Calculated properties

| formula | symmetry | system | functional | remark | result | observed |
|---|---|---|---|---|---|---|
| FeMnCr4B4 | No. 83 | [001] axis strained uniaxially by +0.75% | PBEsol | - | a-axis lattice constant 5.437 angstrom; lattice parameter c 2.901 angstrom; D_calc 7.010 g/cc; average nearest-neighbor distance 2.021 angstrom; d_min(B–first shell) 1.802 angstrom; maximum distance from B to its first-shell neighbors 1.802 angstrom | - |
| SnHfPb2O6 | No. 25 | - | PBEsol | - | a-axis lattice constant 4.097 angstrom; lattice parameter b 8.147 angstrom; lattice parameter c 4.155 angstrom; D_calc 9.671 g/cc; average nearest-neighbor distance 2.131 angstrom; d_min(Sn–first shell) 2.016 angstrom | - |
| GeSi11C2 | R3m | -2.4% biaxial strain in the (0001) plane | PBEsol | - | a-axis lattice constant 3.544 angstrom; lattice parameter c 64.40 angstrom; D_calc 2.884 g/cc; average nearest-neighbor distance 2.145 angstrom; d_min(Ge–first shell) 2.295 angstrom; maximum distance from Ge to its first-shell neighbors 2.378 angstrom | - |
| HfTiO4 (hafnium titanate) | No. 115 | at a pressure of 10 GPa | PBE | - | a-axis lattice constant 3.459 angstrom; lattice parameter c 5.076 angstrom; D_calc 7.939 g/cc; average nearest-neighbor distance 1.979 angstrom; d_min(Hf–first shell) 2.003 angstrom; maximum distance from Hf to its first-shell neighbors 2.003 angstrom | HfTiO4 (Pbcn) at ambient pressure: density = 7.21 g/cm³ |
| InNi2Zr2Sc4 | No. 71 | - | PBE | - | a-axis lattice constant 8.819 angstrom; lattice parameter b 8.928 angstrom; lattice parameter c 9.352 angstrom | - |
| SnEuNa | No. 186 | - | PBE+U | - | a-axis lattice constant 10.74 angstrom; lattice parameter c 7.684 angstrom | - |
| rhombohedral iron trifluoride | No. 167 | - | r²SCAN | not the ground state | a-axis lattice constant 5.020 angstrom; lattice parameter c 13.46 angstrom; D_calc 3.826 g/cc; average nearest-neighbor distance 1.936 angstrom | a = 5.2, c = 13.323 Å (D0_12), density = 3.52 g/cm³ (D0_12) |
| Al5Cu3Ag2 | No. 12 | - | PBEsol | - | a-axis lattice constant 12.12 angstrom; lattice parameter b 4.128 angstrom; lattice parameter c 7.230 angstrom; D_calc 6.008 g/cc; average nearest-neighbor distance 2.490 angstrom; conventional unit-cell parameter β 124.2 ° | - |
| As2PI | No. 166 | at a pressure of 4.5 GPa | PBE | - | a-axis lattice constant 3.998 angstrom; lattice parameter c 18.89 angstrom; D_calc 5.861 g/cc; average nearest-neighbor distance 2.688 angstrom; average distance from the As site to its 3 nearest neighbors 2.554 angstrom | - |
| NaH6TeO6F | R3 | -0.8% uniaxial strain along [0001] | PBE | - | a-axis lattice constant 6.143 angstrom; lattice parameter c 13.39 angstrom; D_calc 3.091 g/cc; average nearest-neighbor distance 1.202 angstrom; d_min(F–first shell) 1.503 angstrom; maximum distance from F to its first-shell neighbors 1.503 angstrom | - |
| CsGeI2Br | No. 47 | - | PBE | - | a-axis lattice constant 4.478 angstrom; lattice parameter b 5.527 angstrom; lattice parameter c 8.206 angstrom; D_calc 4.409 g/cc; average nearest-neighbor distance 3.150 angstrom; d_min(I–first shell) 3.071 angstrom | - |
| PbTiBa2O6 | No. 123 | - | PBE | - | a-axis lattice constant 4.206 angstrom; lattice parameter c 8.362 angstrom; D_calc 7.025 g/cc; average nearest-neighbor distance 2.207 angstrom | - |
| NiAs-type MoN | P63/mmc | -1.2% uniaxial strain along [0001] | PBE | - | a-axis lattice constant 2.867 angstrom; lattice parameter c 5.605 angstrom; D_calc 9.151 g/cc; average nearest-neighbor distance 2.169 angstrom; d_min(Mo–first shell) 2.169 angstrom; maximum distance from Mo to its first-shell neighbors 2.169 angstrom | unstrained MoN (hexagonal): density = 9.2 g/cm³ (298 K) |
| Al2GaAs3 | No. 156 | - | PBEsol | - | a-axis lattice constant 4.013 angstrom; lattice parameter c 9.823 angstrom; D_calc 4.223 g/cc; average nearest-neighbor distance 2.456 angstrom | - |
| GaIn7P4As4 | No. 25 | +0.8% equibiaxial strain in (001) | PBE | - | a-axis lattice constant 8.569 angstrom; lattice parameter b 8.595 angstrom; lattice parameter c 5.961 angstrom; D_calc 4.906 g/cc; average nearest-neighbor distance 2.566 angstrom; d_min(As–first shell) 2.516 angstrom | - |
| wurtzite indium(III) arsenide | - | -1% equibiaxial strain in (11-20) | PBEsol | - | a-axis lattice constant 4.275 angstrom; lattice parameter c 6.992 angstrom; D_calc 5.644 g/cc; average nearest-neighbor distance 2.622 angstrom; d_min(As–first shell) 2.622 angstrom; maximum distance from As to its first-shell neighbors 2.630 angstrom | unstrained InAs (cubic, F-43m): density = 5.667 g/cm³ (300 K); unstrained InAs (wurtzite, P63mc): a = 4.274 Å |
| ZnSiN2 (zinc silicon nitride) | No. 160 | -2.4% equibiaxial strain in (0001) | PBEsol | - | a-axis lattice constant 2.985 angstrom; lattice parameter c 15.69 angstrom; D_calc 4.998 g/cc; average nearest-neighbor distance 1.764 angstrom; d_min(N–first shell) 1.645 angstrom; maximum distance from N to its first-shell neighbors 2.080 angstrom | - |
| RbTe2Se6 | No. 166 | at a pressure of 3 GPa | r²SCAN | - | a-axis lattice constant 9.172 angstrom; lattice parameter c 23.60 angstrom; D_calc 4.720 g/cc; average nearest-neighbor distance 2.681 angstrom; d_min(Te–first shell) 2.655 angstrom; maximum distance from Te to its first-shell neighbors 2.914 angstrom | - |
| ZrN | P63/mmc | +0.8% biaxial strain in the (0001) plane | PBEsol | - | a-axis lattice constant 3.190 angstrom; lattice parameter c 5.421 angstrom; D_calc 7.313 g/cc; average nearest-neighbor distance 2.287 angstrom; d_min(Zr–first shell) 2.287 angstrom; maximum distance from Zr to its first-shell neighbors 2.287 angstrom | unstrained ZrN (B1, Fm-3m): density = 7.3 g/cm³ (X-ray) |
| In3Ag7 | No. 156 | [0001] axis strained uniaxially by +1.6% | PBE | doubtful: the k-mesh, or the interpolation on it, may be too coarse | a-axis lattice constant 3.038 angstrom; lattice parameter c 25.54 angstrom; D_calc 8.942 g/cc; average nearest-neighbor distance 2.971 angstrom; d_min(In–first shell) 3.038 angstrom; maximum distance from In to its first-shell neighbors 3.817 angstrom | - |
| YGdSi4 | No. 119 | - | PBEsol | - | a-axis lattice constant 3.952 angstrom; lattice parameter c 14.42 angstrom; D_calc 5.287 g/cc; average nearest-neighbor distance 2.565 angstrom | - |
| Ba-122 (Ba-122) | - | -1.5% equibiaxial strain in (001) | PBE | doubtful | a-axis lattice constant 3.904 angstrom; lattice parameter c 12.84 angstrom; D_calc 6.770 g/cc; average nearest-neighbor distance 2.529 angstrom; d_min(Fe–first shell) 2.314 angstrom; maximum distance from Fe to its first-shell neighbors 2.314 angstrom | unstrained BaFe2As2 (tetragonal ThCr2Si2-type, I4/mmm): a = 3.962, c = 13.017 Å (powder, 297 K, X-ray diffraction) |
| ZrHf2GeSi2N8 | No. 5 | [010] axis strained uniaxially by -1% | PBEsol | - | a-axis lattice constant 9.399 angstrom; lattice parameter b 7.334 angstrom; lattice parameter c 6.606 angstrom; D_calc 6.889 g/cc; average nearest-neighbor distance 1.807 angstrom; d_min(Si–first shell) 1.707 angstrom | - |
| 21R-zinc(II) sulfide | - | - | PBE | - | a-axis lattice constant 3.848 angstrom; lattice parameter c 66.14 angstrom; D_calc 4.006 g/cc; average nearest-neighbor distance 2.358 angstrom | a = 3.82, c = 65.52 Å (21R); ZnS (wurtzite, P63mc): density = 4 g/cm³ (specific gravity) |
| Cs2KInI6 | Fm-3m | - | r²SCAN | - | a-axis lattice constant 12.50 angstrom; D_calc 4.018 g/cc; average nearest-neighbor distance 3.260 angstrom; d_min(K–first shell) 3.332 angstrom; maximum distance from K to its first-shell neighbors 3.332 angstrom | - |
| marcasite iron ditelluride | - | [010] axis strained uniaxially by +1% | PBE | - | a-axis lattice constant 5.249 angstrom; lattice parameter b 6.320 angstrom; lattice parameter c 3.890 angstrom; D_calc 8.005 g/cc; average nearest-neighbor distance 2.570 angstrom; d_min(Te–first shell) 2.570 angstrom | FeTe2 (Pnnm): a = 5.29, b = 6.27, c = 3.86 Å (on the paper's own axes); unstrained FeTe2 (frohbergite, Pnnm): density = 8.094 g/cm³ (X-ray) |
| Cu2KRbO4 | No. 38 | -0.8% equibiaxial strain in (001) | PBEsol | - | a-axis lattice constant 5.384 angstrom; lattice parameter b 4.639 angstrom; lattice parameter c 11.67 angstrom; D_calc 3.596 g/cc; average nearest-neighbor distance 2.043 angstrom; d_min(Rb–first shell) 2.728 angstrom | - |
| InSbTe3 | - | freestanding sheet | PBEsol | - | a-axis lattice constant 4.227 angstrom; average nearest-neighbor distance 2.952 angstrom; height difference Δz between the highest and lowest atoms 7.058 angstrom; d_min(Te–first shell) 2.854 angstrom; maximum distance from Te to its first-shell neighbors 3.124 angstrom | - |
| WMoO6 | P21 | +2% biaxial strain in the (001) plane | PBEsol | - | a-axis lattice constant 3.979 angstrom; lattice parameter b 7.753 angstrom; lattice parameter c 7.403 angstrom; D_calc 5.466 g/cc; average nearest-neighbor distance 1.791 angstrom; d_min(O–first shell) 1.731 angstrom | - |
| Ti3Sr2BaO9 | No. 164 | +0.75% equibiaxial strain in (0001) | PBEsol | - | a-axis lattice constant 5.590 angstrom; lattice parameter c 6.759 angstrom; D_calc 5.449 g/cc; average nearest-neighbor distance 2.125 angstrom; d_min(O–first shell) 1.965 angstrom; maximum distance from O to its first-shell neighbors 1.973 angstrom | - |
| MoW3O12 | No. 75 | [001] axis strained uniaxially by -2% | PBE | - | a-axis lattice constant 5.327 angstrom; lattice parameter c 7.889 angstrom; D_calc 6.226 g/cc; average nearest-neighbor distance 1.836 angstrom; d_min(Mo–first shell) 1.737 angstrom; maximum distance from Mo to its first-shell neighbors 1.908 angstrom | - |
| TaHf2GeO8 | No. 25 | at a pressure of 3 GPa | PBEsol | - | a-axis lattice constant 3.501 angstrom; lattice parameter b 3.501 angstrom; lattice parameter c 10.27 angstrom; D_calc 9.739 g/cc; average nearest-neighbor distance 2.002 angstrom; d_min(O–first shell) 1.937 angstrom | - |